TiAlSe (space group P4/nmm, No. 129)
functional: optB88-vdW
E$_{f}$: -0.69 eV per atom

YCuBC (space group P4/nmm)
functional: SOGGA11
mean atomic volume: 13.2 Å³ per atom

LiSr$_{2}$AuO$_{4}$ (space group P4/mmm, No. 123)
functional: SevenNet-0 (machine-learned potential)
mean atomic volume: 14.4 Å³ per atom

ScInAl$_{2}$N$_{4}$ (space group C2/m, No. 12), at 4 GPa
functional: DFT-r2SCAN
mean atomic volume: 10.0 Å³ per atom

Cd$_{4}$LaY (space group F$\bar{4}$3m, No. 216)
functional: DFT-PBEsol
DOS within ~0.2 eV of E$_{F}$: 0.886 states/eV per atom
VRH shear modulus G: 30.85 GPa
isotropic Young's modulus in the Voigt–Reuss–Hill (VRH) scheme: 79.66 GPa
C$_{11}$: 100.3 GPa
C$_{12}$: 45.07 GPa
C$_{44}$: 33.22 GPa

TaMo$_{2}$Ga (space group P4/mmm, No. 123)
functional: DFT-r2SCAN
ρ$_{calc}$: 11.51 g/cm3
avg. NN distance r$_{NN}$: 2.686 Å
unit-cell edge length a: 3.340 Å
cell parameter along the c axis: 5.724 Å
mean Mo-site bond distance (CN = 14): 2.943 Å

La$_{2}$AgSi (space group Fm$\bar{3}$m, No. 225)
functional: HSE12s
DOS within ~0.2 eV of E$_{F}$: 0.696 states/eV per atom
mean Fermi speed: 3.085 10⁵ m/s

MgSiO3 post-perovskite (space group Cmcm), -1% uniaxial strain along [010]
functional: DFT-r2SCAN
maximum first-shell bond length around magnesium: 2.281 Å
avg. transverse strain ε$_{T}$: 0.131 %

HfTiNiSi$_{3}$ (space group Amm2, No. 38)
functional: HSE12s
computed bandgap: 0.00 eV

MgScIrNi (space group F$\bar{4}$3m, No. 216), keeping the MgScIrRh lattice
functional: DFT-r2SCAN
avg. NN distance r$_{NN}$: 2.732 Å
mean Ni-site bond distance (CN = 8): 2.732 Å

IrRh$_{5}$Ni$_{3}$ (space group P31m, No. 157)
functional: DFT-PBEsol
B$_{0}$: 278 GPa

CaLi$_{2}$ (space group Fd$\bar{3}$m, No. 227)
functional: r2SCAN+SOC
mean atomic volume: 28.5 Å³ per atom
experimental value: volume 28.94 Å³/atom (diffraction)

GaN (space group R3m, No. 160), at 2.5 GPa
functional: CAM-B3LYP
computed minimum direct band gap: 6.251 eV
experimental value: GaN (wurtzite, P63mc) at ambient pressure: band gap 3.4 eV (optical)

ScGaAl$_{2}$N$_{4}$ (space group P3m1, No. 156), +0.5% axial strain in the [0001] direction
functional: DFT-r2SCAN
avg. transverse strain ε$_{T}$: -0.124 %

CaCdOTe (space group P6$_{3}$mc, No. 186)
functional: MACE-MPA-0+D3(BJ) (machine-learned potential)
C$_{44}$: 24.73 GPa
Poisson's ratio (Voigt–Reuss–Hill average): 0.318
longitudinal sound speed in the polycrystalline material: 3.949 km/s
aggregate shear-wave velocity V$_{S}$: 2.042 km/s
Debye temperature from elastic constants: 238.7 K

ScBrI$_{2}$ (space group C2/m, No. 12), at 1.5 GPa
functional: HSE06+D3
mean atomic volume: 33.2 Å³ per atom